{"compound": "Pb2WO5", "space_group": "C2/c, No. 15", "method": "HSE", "calculated band-gap energy [eV]": 3.0, "experiment": "band gap 3.4 eV (powder, UV/Vis reflectance edge)"}